Al5As2Bi3 [R3m]
functional: LAK
calculated band-gap energy: 0.19 eV

MgAgAs [P4/nmm, #129]
functional: LDA
calculated band-gap energy: 0.00 eV

Sc2WC2 [C2/c, #15]
functional: optB88-vdW
calculated band-gap energy: 0.00 eV

Al3BiSb2O6 [C2/m]
functional: PBEsol
calculated band-gap energy: 0.00 eV

ordered CdS0.4Se0.6 [R3m, #160], ε_biax = -1% in the (0001) plane
functional: HSE06
calculated band-gap energy: 1.52 eV

IrSi2 [Cmce, #64]
functional: TM
calculated band-gap energy: 0.00 eV

NaMgRhH6 [F-43m, #216]
functional: WC
calculated band-gap energy: 2.81 eV

LiYRhSb [F-43m, #216]
functional: vdW-DF
calculated band-gap energy: 0.61 eV

PtFe3 [R-3m, #166]
functional: PBEsol
calculated band-gap energy: 0.00 eV

Au4Ag2ZnCd [I4/mmm, #139], [110] axis strained uniaxially by +3%
functional: HSE06
calculated band-gap energy: 0.00 eV

B2PAs [I-42d]
functional: HSE06
calculated band-gap energy: 1.88 eV

CuMgBi [C2/m, #12]
functional: HSE06
calculated band-gap energy: 0.00 eV

SiO2 [C2], -1.6% biaxial strain in the (010) plane
functional: evGW0@r2SCAN
calculated band-gap energy: 9.27 eV
measured: unstrained SiO2 (quartz, P3121): band gap = 9.0 eV (approximate)

YIn2Cu3O6 [C2/m, #12]
functional: PBEsol
calculated band-gap energy: 1.09 eV

LiCuInAlTe4 [I-4], +2% uniaxial strain along [110]
functional: HSE06
calculated band-gap energy: 2.07 eV

CdZn3W4O16 [P2, #3], ε_biax = -1% in the (100) plane
functional: r2SCAN
calculated band-gap energy: 3.35 eV

HfZr2CN2 [I4mm, #107]
functional: HSE06
calculated band-gap energy: 0.00 eV

MoAlN2 [P3m1, #156]
functional: LDA
calculated band-gap energy: 0.00 eV

In2Al2P3As [P3m1]
functional: HISS
calculated band-gap energy: 1.99 eV

MgZrTiO5 [Cmc21], at 8 GPa
functional: optB88-vdW
calculated band-gap energy: 3.37 eV

BaSrTiTe2Se2 [P21]
functional: PBE0+SOC
calculated band-gap energy: 2.89 eV

Al2ZnGeO6 [R3, #146], in the unit cell of Sc2ZnGeO6
functional: HSE06
calculated band-gap energy: 4.35 eV

Y3Sc2GaN6 [P4/mmm, #123], in the unit cell of Y3Sc2InN6
functional: LDA
calculated band-gap energy: 0.15 eV

WZ InP, [1-100] axis strained uniaxially by +0.75%
functional: r2SCAN
calculated band-gap energy: 1.07 eV
measured: InP (P63mc): band gap = 1.42 eV (nanostructure, 300 K, photoluminescence)